First-principles data

C16H4F6P2Se2 [P-1] by rVV10 (remark: doubtful: the cell isn't fully relaxed) => V/N 12.7 Å³ per atom
VReFe4 [F-43m] by BEEF-vdW (remark: doubtful) => V/N 12.0 Å³ per atom
SrGe<sub>3</sub>Te<sub>4</sub> [Pm], at the lattice parameters of BaGe<sub>3</sub>Te<sub>4</sub> by r²SCAN => strong optical absorption onset E<sub>onset</sub> at 10 μm⁻¹ 1.384 eV, R(589 nm) 42.53 %, optical constant n at 589 nm 4.008, optical constant k at λ = 589 nm 1.677, optical constant n at 193 nm 1.075, optical constant k at λ = 193 nm 1.871
Sc<sub>4</sub>ZrAg<sub>5</sub> [P4/mmm] by BEEF-vdW => N(E) within ~0.2 eV of E<sub>F</sub> 1.044 states/eV per atom
NiNa<sub>2</sub>Mn<sub>2</sub>O<sub>6</sub> [R3] by B1WC => computed band gap 3.01 eV
CoPd<sub>2</sub> [Immm], collinear uudd ordering by BEEF-vdW => N(E) within ~0.4 eV of E<sub>F</sub> 1.323 states/eV per atom, maximum atom-resolved spin moment 2.066 Bohr magnetons
lead metaantimonate [P-31m] by r²SCAN => V/N 14.7 Å³ per atom [experimental value: volume 14.54 Å³/atom (diffraction)]
PtAl4Sn [P4/mmm] by HSE06 (remark: without LO-TO splitting) => highest optical phonon frequency at Γ 364 cm^-1
HfVAl2N2 [Amm2] by PBEsol+DMFT => computed band gap 0.00 eV
fcc Ar [Fm-3m], at 4.5 GPa by HSE06+D3 => computed direct band gap 10.93 eV [experimental value: Ar (fcc, Fm-3m) at ambient pressure: band gap 14.2 eV]
Ba<sub>2</sub>CoZnO<sub>2</sub>S<sub>2</sub> [P3m1], +2.4% biaxial strain parallel to (0001) by r²SCAN => relative change in the (0001) interplanar spacing -2.165 %
zinc tin antimonide [I-42d], [100] axis strained uniaxially by -1.5% by HSE06 => V/N 31.5 Å³ per atom
Hg<sub>2</sub>Zn<sub>3</sub>Se<sub>4</sub>Te [R3m] by GGA-PBEsol => lowest Γ-point phonon frequency excluding acoustic modes (imaginary reported as negative) 19.38 cm^-1
LaInGeN<sub>2</sub>O<sub>2</sub> [P3m1] by GGA-PBEsol (remark: without LO-TO splitting) => highest optical phonon frequency at Γ 962 cm^-1
EuPd5 [F-43m] by PET-OMat-S (machine-learned potential) => enthalpy of formation -0.37 eV/atom
AuPb [P63/mmc] by r²SCAN => D<sub>calc</sub> 13.16 g/cm³, mean distance to the closest neighbouring atom 2.910 angstrom, length of lattice vector a 4.562 angstrom, c-axis lattice parameter 5.659 angstrom, ⟨d<sub>NN</sub>⟩ (Pb site, 6-fold coordination) 2.990 angstrom
Fe<sub>5</sub>Si<sub>7</sub> [I4mm], under biaxial strain of -3% in the (001) plane, other dimensions fixed by r²SCAN => N(E) within ~0.4 eV of E<sub>F</sub> 0.502 states/eV per atom, electron spin polarization in an energy window around E<sub>F</sub> -55.87 %, maximum atom-resolved spin moment 1.325 Bohr magnetons
Ru<sub>4</sub>LiGaGe<sub>2</sub> [P4/mmm] by LDA (VWN) => N(E) within ~0.2 eV of E<sub>F</sub> 0.865 states/eV per atom
Mn<sub>3</sub>N [P6<sub>3</sub>22], -1.6% biaxial strain parallel to (10-10) by HSE06 => magnetization M 2.49 Bohr magnetons per atom
Hf3Ni2Si3Ge [Cm] by r2SCAN+rVV10 => N(E) within ~0.2 eV of E<sub>F</sub> 0.312 states/eV per atom
Ir<sub>4</sub>Sb<sub>4</sub>SeS<sub>3</sub> [R3] by r²SCAN => computed direct band gap 1.774 eV
La<sub>2</sub>S<sub>2</sub>Te [P-3m1] by PBEsol+SOC => computed direct band gap 1.996 eV
strontium orthosilicate [I4/mmm] by GGA-PBEsol => harmonic mean of the directional hole effective masses 1.134 mₑ, polycrystalline shear modulus in the Voigt-Reuss-Hill approximation 84.75 GPa, VRH Young's modulus 211.5 GPa, c<sub>11</sub> 231.3 GPa, c<sub>12</sub> 94.15 GPa
Al3BNP3 [Cm] by GGA-PBEsol => bulk modulus B<sub>0</sub> 106 GPa